DFT results

With HSE12, we obtain for monoclinic As2BaGeO8 in C2/m ((001)-plane biaxial strain: -1.6%) a computed minimum direct energy gap of 5.689 eV and a median optical transition energy of 13.04 eV.

With GGA-PBEsol, we obtain for tetragonal sodium niobium oxide (NaNbO3) in P4mm a computed minimum direct energy gap of 2.587 eV. In experiments on NaNbO3 (Pbcm), the smallest direct gap is 4.45 eV (295 K, spectroscopic ellipsometry).

With HSE, we obtain for monoclinic CuO2Pt in P2/m a computed minimum direct energy gap of 1.407 eV.

Calculations on trigonal ordered Hf0.2Ti0.8S2 in P-3m1 ((0001)-plane biaxial strain: -1.5%) with HSE06+D3(BJ) yield a computed minimum direct energy gap of 1.202 eV.

With M08-HX, we obtain for tetragonal ILi4N in P4/nmm a computed minimum direct energy gap of 3.373 eV.

Calculations on monoclinic sodium octafluorotantalate (Na3TaF8) in C2/c ((100)-plane biaxial strain: -2%) with r²SCAN yield a computed minimum direct energy gap of 5.641 eV.

With WC, we obtain for Rb2PbCl4 in C2/m a computed minimum direct energy gap of 3.356 eV.

With HSE06@PBE, we obtain for cubic AgCl6LaRb2 in Fm-3m ((110)-plane biaxial strain: +0.75%) a computed minimum direct energy gap of 5.536 eV.

With revM11, we obtain for Ag2AlInO4 in P2/m a computed minimum direct energy gap of 8.123 eV.

Calculations on Rb2Sn3Te5 in C2/m with HISS yield a computed minimum direct energy gap of 0.727 eV and a harmonic average of the effective mass of holes over crystal directions of 0.567 m0.

With r²SCAN, we obtain for orthorhombic AuLuOS in Cmme a computed minimum direct energy gap of 0.591 eV.

Calculations on TiSSe in I212121 with GW (G0W0 from PBE) yield a computed minimum direct energy gap of 2.633 eV.

With GW (G0W0 from PBE), we obtain for C7H3F2N in P21/m (at 4 GPa) a computed minimum direct energy gap of 5.327 eV.

Calculations on monoclinic Bi2MgO4 in C2/m with r2SCAN0+SOC yield a computed minimum direct energy gap of 4.321 eV.

Calculations on LiAg2MoO3F3 in R3 with mBJ yield a computed minimum direct energy gap of 2.860 eV.

Calculations on orthorhombic ordered Hg0.75Zn0.25S in Amm2 (fixed Hg3ZnSe4 cell) with HSE yield a computed minimum direct energy gap of 0.631 eV.

Calculations on monoclinic CuGaSTe in Cc ((001)-plane biaxial strain: +1%) with HSE yield a computed minimum direct energy gap of 1.658 eV, a strain energy of 1.020 meV per atom and an average in-plane stress (tensile positive) of 0.727 GPa.

With r²SCAN, we obtain for rhombohedral ordered Al0.5In0.5S in R3m (fixed ScInS2 cell) (remark: doubtful: a control may not isolate what it is meant to, or may not be quite as described) a computed minimum direct energy gap of 1.804 eV.

With HSE, we obtain for Cs2CdGeTe4 in I-42m a computed minimum direct energy gap of 2.010 eV and a harmonic average of the effective mass of holes over crystal directions of 0.571 m0.

Calculations on Ag3PSe4 in Pmn21 with SOGGA11-X yield a computed minimum direct energy gap of 3.321 eV.

With HSE06+D3, we obtain for rhombohedral platinum(IV) sulfide (PtS2) in R-3m (pressurized to 2 GPa) a computed minimum direct energy gap of 2.103 eV.

With PBE0, we obtain for monoclinic BiRb2S4Y in P2/m a computed minimum direct energy gap of 3.651 eV.

With GW (G0W0 from PBE), we obtain for rhombohedral lithium bismuthate (LiBiO3) in R3c a computed minimum direct energy gap of 1.760 eV. Experiment gives LiBiO3 (Pccn) an optical gap of 1.63 eV (diffuse reflectance).

Calculations on wurtzite cadmium(II) telluride in P63mc with WC yield a computed minimum direct energy gap of 0.656 eV. Experiment gives CdTe (wurtzite, P63mc) a band gap of 1.53 eV (nanostructure, micro-photoluminescence).

Calculations on rhombohedral Pb2S5Zn3 in R3m (pressurized to 6 GPa) with GW (G0W0 from r2SCAN) yield a computed minimum direct energy gap of 1.560 eV.

With HSE, we obtain for trigonal CeMgP2Pd2 in P-3m1 (fixed MgCeNi2P2 cell) a computed minimum direct energy gap of 0.662 eV.

With M06-HF, we obtain for monoclinic I4InO12Rb in C2 a computed minimum direct energy gap of 11.11 eV.

With HSE, we obtain for Cs2ZrI6 in Fm-3m a computed minimum direct energy gap of 2.658 eV.

With optB88-vdW, we obtain for Ba4AgYO6 in Cmcm (at 20 GPa) a computed minimum direct energy gap of 1.340 eV.

With r²SCAN, we obtain for triclinic C3Te8 in P-1 (pressurized to 1 GPa) a computed minimum direct energy gap of 0.505 eV.

Calculations on orthorhombic BrCl2Li2Rb in Immm with N12-SX yield a computed minimum direct energy gap of 6.167 eV.

With OFR2, we obtain for CsAgCdS2 in P2/c a computed minimum direct energy gap of 2.258 eV. In the lab, CsAgCdS2 (alloy, I4/mmm) shows a band gap of 2.42 eV (diffuse reflectance).